Simulation summary

PBEsol gives Ni1 Ru1 Sn2 Ta2 (I-42d, tetragonal) an enthalpy of formation of -0.26 eV/atom.
PBEsol+DMFT gives Au1 Ni1 Sn1 (I4/mmm, tetragonal) a maximum dynamically screened moment of a d shell in the paramagnetic state of 0.119 μ_B, a largest instantaneous d-shell magnetic moment of 0.968 μ_B and a quasiparticle mass renormalization of 1.367.
PET-OMat-S (machine-learned potential) predicts that Al6 C3 S1 Te2 (C2, monoclinic) has a bulk modulus of 91 GPa.
r2SCAN+D4 gives C5 N4 (R3c, rhombohedral) (pressure: 1.5 GPa) a V/N of 12.8 Å³ per atom.
PBEsol gives Co2 Fe1 Sb1 (I4/mmm, tetragonal) a softest optical mode frequency at q = 0 (negative if unstable) of 138.8 cm^-1.
PET-OMAD-S (machine-learned potential) predicts that Hg1 Na2 S2 Se2 Si1 (Fmm2, orthorhombic) has an enthalpy of formation of -0.70 eV/atom.
mBEEF predicts that Au1 Ba4 C2 Na1 O10 (I-42m, tetragonal) (pressure: 12 GPa) has a V/N of 13.5 Å³ per atom.
HSE06+BSE gives Cs1 K1 Mg1 Se2 (I-4m2, tetragonal) a median photon energy hν for optical transitions of 4.644 eV.
PBEsol gives N2 O1 Sc1 Ta1 (Ima2, orthorhombic) a shear sound speed (polycrystalline) of 3.807 km s⁻¹ and a Debye temperature from elastic constants of 560.2 K.
r2SCAN predicts that Ba2Cu3Se5 (Cmmm) has an enthalpy of formation of -0.96 eV/atom.
HSE06 predicts that Cu1 Mo1 Ni1 Ti3 (I4/mmm, tetragonal) (remark: doubtful: the cell and its end members may not have kept one structure) has an excess enthalpy over a mechanical mixture of P4/mmm Ti3MoCu2 and P4/mmm Ti3MoNi2 of 6.468 meV per atom.
PBEsol gives Ag1 Al1 F6 Rb1 (C2, monoclinic) a softest optical mode frequency at q = 0 (negative if unstable) of 28.34 cm^-1.
PBEsol gives Mn2 Sb2 Sr1 (I4/mmm, tetragonal) (pressure: 0.5 GPa) a DOS near EF (about ±0.2 eV) of 0.233 states/eV per atom and a maximum local spin moment of 3.477 μ_B.
r2SCAN predicts that Ba1 Bi1 Li2 P1 (I4mm, tetragonal) has a volumetric mass density of 5.323 g/cm^3, an average nearest-neighbor distance of 2.838 Å, a lattice parameter a of 4.665 Å, a c lattice constant of 11.22 Å and a mean distance between the bismuth site and the 5 closest atoms of 2.809 Å.
EAM (force field) predicts that MgZr3 (I4/mmm) has a V/N of 22.5 Å³ per atom.
BLYP gives Bi2 Fe1 (Pnnm, orthorhombic) a computed energy gap of 0.00 eV.
r2SCAN gives Zr3Ru2NbN6 (P3m1) a V/N of 11.0 Å³ per atom.
SevenNet-0 (machine-learned potential) predicts that Mg3 Ru1 Sc4 (P4/mmm, tetragonal) (remark: doubtful: it relaxed to a cell whose proportions differ from the given one's by over 8%) has an isotropic shear modulus μ (Hill approximation) of 17.13 GPa, a Young's modulus E in the Hill approximation of 47.21 GPa, an elastic stiffness c11 of 99.83 GPa, an elastic stiffness c12 of 55.24 GPa, an elastic stiffness c13 of 58.20 GPa and an elastic stiffness c33 of 62.57 GPa.
r2SCAN-L predicts that Pb3 S4 (Pbam, orthorhombic) has an enthalpy of formation of -0.47 eV/atom.
PBEsol gives Ga2 N1 Sb1 (Pmc2_1, orthorhombic) (pressure: 2 GPa) (remark: without LO-TO splitting) an ω_max(Γ) of 572 cm^-1.
r2SCAN gives ordered Cs0.5Rb0.5Mg0.25Cd0.75P (Fmm2, orthorhombic) an average electron effective mass of 0.24 m₀.
PBEsol gives N1 Ti2 Zn1 (Cmcm, orthorhombic) a V/N of 12.3 Å³ per atom.
r2SCAN gives As2 Bi1 Cd2 Sb1 Sn2 (C2, monoclinic) ([100] axis strained uniaxially by +1.2%) a softest optical mode frequency at q = 0 (negative if unstable) of 34.47 cm^-1.
r2SCAN gives As1 Ga3 N3 Sb1 (Cm, monoclinic) (remark: without LO-TO splitting) an ω_max(Γ) of 611 cm^-1.
HSE06 predicts that Cd2ScGe (P4/mmm) (remark: doubtful) has a Fermi-surface average of vF of 7.979 10⁵ m/s.
rVV10 gives ordered MoOI0.5Br1.5 (P1, triclinic) (remark: doubtful: it relaxed to a cell whose proportions differ from the given one's by over 8%) a net magnetization of 0.29 Bohr magnetons per atom.
PBEsol gives Al1 Mg1 Zn1 (Cmcm, orthorhombic) (remark: without LO-TO splitting) an ω_max(Γ) of 345 cm^-1.
HSE06 predicts that Cu1 Ga1 Sn1 Te4 (I-4, tetragonal) (remark: without LO-TO splitting) has an ω_max(Γ) of 204 cm^-1.
r2SCAN gives Au2 Mg1 Si2 Sr1 (P-3m1, trigonal) an enthalpy of formation of -0.52 eV/atom.
HSE06 predicts that Cu2NiSiO4 (P2/m) (-1.6% uniaxial strain along [001]) has a V/N of 10.0 Å³ per atom.
HSE06 predicts that TaSb2 (P-1) has a computed energy gap of 0.00 eV. Measurements on TaSb2 (C2/m) find a band gap of 0 eV (a metal, no gap).
r2SCAN predicts that Sn5Ge4C3 (P3m1) has a V/N of 20.1 Å³ per atom.